Computed values

* Ga2AlAs3 in Cc: HSE06@PBE calculated bandgap 1.35 eV
* As<sub>2</sub>Ba in P6/mmm, hexagonal: PBE+D3 calculated bandgap 0.00 eV
* boron nitride in P6<sub>3</sub>/mmc, hexagonal, starting prototype: NiAs: rSCAN calculated bandgap 1.74 eV [measured: BN (phase not stated): band gap = 6.4 eV (300 K, indirect)]
* Fe<sub>2</sub>Ni<sub>3</sub>Pt<sub>3</sub> in Pmm2, orthorhombic, +2.4% (001) biaxial strain, out-of-plane dimension fixed: PBE calculated bandgap 0.00 eV
* ordered BiTa<sub>0.5</sub>Nb<sub>1.5</sub>Ge<sub>2</sub>Sb in I4mm, tetragonal: WC calculated bandgap 0.00 eV
* Nb<sub>2</sub>O<sub>10</sub>TaV in Pm, monoclinic, pressurized to 12 GPa: HSE06 calculated bandgap 3.11 eV
* LiAs in P63/mmc: PBE calculated bandgap 0.00 eV
* NbSi<sub>4</sub>Ti in Amm2, orthorhombic, under uniaxial strain of +3% in the [001] direction: PBE calculated bandgap 0.00 eV
* Al<sub>3</sub>C<sub>5</sub>Ta<sub>3</sub> in P6<sub>3</sub>/mmc, hexagonal, pressurized to 20 GPa: PBEsol calculated bandgap 0.00 eV
* GeO<sub>3</sub>Ti in P4mm, tetragonal: PBEsol calculated bandgap 1.50 eV
* ordered In<sub>0.4</sub>Ga<sub>0.2</sub>Al<sub>0.4</sub>As in Imm2, orthorhombic: HSE06@PBE calculated bandgap 1.29 eV
* ordered Ge<sub>0.5</sub>Si<sub>0.5</sub>O<sub>2</sub> in P2<sub>1</sub>2<sub>1</sub>2, orthorhombic: GLLB-SC calculated bandgap 5.65 eV
* TiGeSi in C2/c, +0.5% uniaxial strain along [100]: PBE calculated bandgap 0.00 eV
* thallium monoiodide in Pm-3m, cubic, lattice fixed to that of CsI: PW91 calculated bandgap 2.01 eV [measured: unstrained TlI (Cmcm): band gap = 2.79 eV]
* N<sub>4</sub>O<sub>8</sub>Zr<sub>7</sub> in P-1, triclinic: mBJ calculated bandgap 3.54 eV
* In<sub>3</sub>NP<sub>2</sub> in P3m1, trigonal: HSE06 calculated bandgap 0.00 eV
* CoNiGeSi in Pm, +1% uniaxial strain along [001]: rSCAN calculated bandgap 0.00 eV
* ordered Hg<sub>0.5</sub>Zn<sub>0.5</sub>S in P3m1, trigonal, (0001) biaxial strain, ε = +1.6%: PBE0@PBE calculated bandgap 1.98 eV
* ordered CdTe<sub>0.75</sub>Se<sub>0.25</sub> in P-43m, cubic: PBE calculated bandgap 0.62 eV
* AgSb2Au in Cmmm, at 4.5 GPa: r²SCAN+D3(BJ) calculated bandgap 0.00 eV
* RbCuTiN2 in P-4m2, +0.75% uniaxial strain along [001]: PBE calculated bandgap 0.91 eV
* 10H-SiC in P3m1: AM05 calculated bandgap 1.90 eV [measured: SiC (8-layer polytype, P63mc): band gap = 2.8 eV (optical)]
* cubic lanthanum aluminium oxide in Pm-3m, cubic: HSE06 calculated bandgap 4.84 eV [measured: LaAlO3 (perovskite, R-3c): band gap = 5.6 eV]
* WMoS2Se2 in R3m, at 2 GPa: RPBE calculated bandgap 0.52 eV [measured: WMoS2Se2 (alloy, P63/mmc): optical gap = 1.74 eV (nanostructure, UV-Vis absorbance)]
* TiVSi4 in Amm2, +3.6% biaxial strain in the (001) plane: rSCAN calculated bandgap 0.00 eV
* ordered Sc<sub>0.5</sub>In<sub>0.5</sub>N in P3m1, trigonal: GW (G0W0@PBE) calculated bandgap 1.70 eV
* Y2InAlN4 in P2/m: r2SCAN calculated bandgap 1.92 eV
* CGe<sub>2</sub>SeTe<sub>5</sub> in P3m1, trigonal: LDA calculated bandgap 0.00 eV
* zinc-blende ZnS in F-43m, cubic: GW (G0W0@PBE) calculated bandgap 3.40 eV [measured: band gap = 3.6 eV (sphalerite, at Γ)]
* S<sub>4</sub>Se<sub>4</sub>W<sub>3</sub>Zr in P-6m2, hexagonal, (0001) biaxial strain, ε = +1.2%: PBEsol calculated bandgap 0.00 eV
* Cu2InScO4 in P-31m, +3% uniaxial strain along [0001]: HSE06 calculated bandgap 2.33 eV
* willemite-II trisilicon tetranitride, (001) biaxial strain, ε = -1%: PBEsol calculated bandgap 3.93 eV [measured: unstrained Si3N4 (γ, spinel, Fd-3m): band gap = 5.05 eV (direct)]